Simulation summary

Formula; Space group; Functional; Calculated band gap [eV]; expt.
BiMnO3; C2/c; HSE06; 0.38; band gap = 0.9 eV (monoclinic distorted perovskite, powder, soft X-ray emission and absorption)